Compound & Space group & Case & Theory & Remark & Result & measured \\
\hline
monoclinic BaGa$_{2}$O$_{8}$Si$_{2}$ & C2/c, #15 & - & HSE06+D3 & - & a-axis length 13.419 Å; unit cell dimension b 13.188 Å; unit-cell edge length c 8.669 Å; beta 100.74 degrees & - \\
M-type hexaferrite BaFe$_{12}$O$_{19}$ & - & - & PBE+D3 & D3 may have made this false & E$_{form}$ -1.42 eV atom⁻¹ & - \\
sillenite Bi$_{12}$O$_{20}$Ti & - & - & HSEsol & - & theoretical VBM–CBM gap 3.47 eV & band gap 3.1 eV (sillenite, single crystal) \\
MgS & F-43m & - & AM05 & - & a-axis length 5.672 Å & a = 5.62 Å (zincblende) \\
tetragonal Si$_{3}$Ta$_{5}$ & - & - & MS2 & - & a-axis length 6.493 Å; unit-cell edge length c 11.822 Å & a = 6.516, c = 11.873 Å (experimental value quoted from Jiang and Junru 1988) \\
stibnite Sb2S3 & Pnma & - & GGA-PBEsol & - & optical permittivity ε$_{opt}$ 14.9 & electronic permittivity 7.2 (in the basal plane, 320 K, infrared reflectance) \\
fcc Ag & - & - & PET-OMAD, Reuss's bound at 300 K, on a structure that the potential relaxed and DFT didn't & - & bulk modulus K 107 GPa & bulk modulus 102 GPa \\
Ba3Dy2P4S16 & Pbcn & - & HSEsol & 4f levels left out & theoretical VBM–CBM gap 3.34 eV & - \\
zircon-type HoO$_{4}$V & - & - & HSE & - & volume 13.1 A^3/atom & volume 12.98 Å³/atom (diffraction) \\
Zn3P2S8 & P-4n2 & on the r2SCAN structure & r2SCANh & - & theoretical min. direct gap 3.38 eV & band gap 3.12 eV (optical) \\
rhombohedral AlO$_{3}$Pr & R$\bar{3}$c, #167 & - & HSEsol & - & E$_{form}$ -3.50 eV atom⁻¹ & - \\
inverse Heusler CoFe$_{2}$Si & F$\bar{4}$3m, #216 & - & r²SCAN & - & E$_{form}$ -0.32 eV atom⁻¹ & - \\
orthorhombic CsLiO$_{4}$S & Pnma, #62 & - & revPBE & - & E$_{form}$ -1.76 eV atom⁻¹ & - \\
rhombohedral BO$_{2}$Rb & R$\bar{3}$c, #167 & - & RPBE & - & theoretical min. direct gap 3.86 eV & - \\
iron pyrite (FeS$_{2}$) & - & - & vdW-DF3-opt2 & - & a-axis length 5.380 Å & a = 5.42 Å (C2 (pyrite type), diffraction) \\
α-Dy & - & - & BLYP & 4f moments left out & total magnetic moment per atom 0.00 μ_B/atom & saturation moment per atom 10 μB (hcp, 0 K) \\
BaTi5O11 & P21/c & - & revPBE & - & theoretical VBM–CBM gap 2.77 eV & - \\
BaIrO3 & Pm-3m & - & BLYP & - & total magnetic moment per atom 0.00 μ_B/atom & BaIrO3 (9R, C2/m): saturation moment per atom 0.006 μB (single crystal, weak ferromagnetism, approximate, below Tc) \\
chalcopyrite As$_{2}$GeZn & - & - & HSEsol & - & bulk modulus K 75 GPa & - \\
CdP$_{2}$Sn chalcopyrite & - & - & r2SCANh & of the electrons alone, at long wavelengths & RI 3.13; optical anisotropy Δn 0.0375 & refractive index 3.1 (chalcopyrite, at 1600 nm) \\
pyrophanite (MnTiO3) & R-3 & - & PBE+D3 & D3 may have made this false & μ$_{spin}$(Mn) 3.90 Bohr magnetons & ordered moment 4.529 μB (for Mn, 5 K, neutron powder diffraction) \\
cubic PYb & Fm$\bar{3}$m, #225 & - & LAK & - & μ$_{spin}$(Yb) 0.67 Bohr magnetons & ordered moment 0.79 μB (for Yb) \\
tetragonal NdO$_{4}$V & I4$_{1}$/amd, #141 & based on the r2SCAN crystal structure & TASK & 4f levels left out & theoretical min. direct gap 3.92 eV & optical gap 3.72 eV (zircon, single crystal, 298 K, UV-vis absorption) \\
orthorhombic BaO$_{9}$Ti$_{4}$ & Pmmn, #59 & - & revPBE+D3 & - & volume 12.5 A^3/atom & - \\
rhombohedral BiTe$_{2}$Tl & R$\bar{3}$m, #166 & - & HSE & - & volume 35.5 A^3/atom & - \\
B2 OsTi & Pm$\bar{3}$m, #221 & - & revTPSS & - & E$_{form}$ -0.71 eV atom⁻¹ & - \\
hcp Sc & P63/mmc & - & PBE0 & - & G$_{iso}$ 43.8 GPa; orientation-averaged Young's modulus 106 GPa; effective isotropic Poisson ratio 0.209; second-order elastic constant C$_{11}$ 121 GPa; second-order elastic constant C$_{12}$ 44.9 GPa; second-order elastic constant C$_{13}$ 17.6 GPa & shear modulus 29.1 GPa (α, close-packed hexagonal, 300 K), Young's modulus 74.4 GPa (CRC handbook value), Poisson's ratio 0.279 (hcp, α, 298 K), C11 98.6 GPa (single crystal, 300 K), C12 44.8 GPa (single crystal, 300 K), C13 29.4 GPa (single crystal) \\
orthorhombic BaF$_{4}$Mn & Cmc2$_{1}$, #36 & - & r2SCAN+D4 & - & E$_{form}$ -3.57 eV atom⁻¹ & - \\
ZB InP & - & - & revTPSS & - & second-order elastic constant C$_{33}$ 89.4 GPa; second-order elastic constant C$_{44}$ 40.7 GPa; second-order elastic constant C$_{66}$ 40.7 GPa & C44 46 GPa (single crystal, 298 K) \\
RhSb3 & Im-3 & - & r²SCAN & - & volume 25.2 A^3/atom & volume 24.59 Å³/atom (diffraction) \\
orthorhombic Cs$_{3}$Cu$_{2}$I$_{5}$ & Pnma, #62 & - & PBE0 & - & theoretical min. direct gap 4.42 eV & optical gap 4.25 eV (as the lowest-energy peak, at 10 K, by photoluminescence excitation spectroscopy, on a single crystal) \\
CdO & Fm-3m & - & vdW-DF2 & - & longitudinal wave velocity v$_{l}$ 4.78 km s⁻¹; transverse acoustic velocity 2.39 km s⁻¹; characteristic Debye temperature Θ 328 K & Debye temperature 255 K (NaCl structure, diffraction, neutral-atom scattering factors, X-ray Debye-Waller factors) \\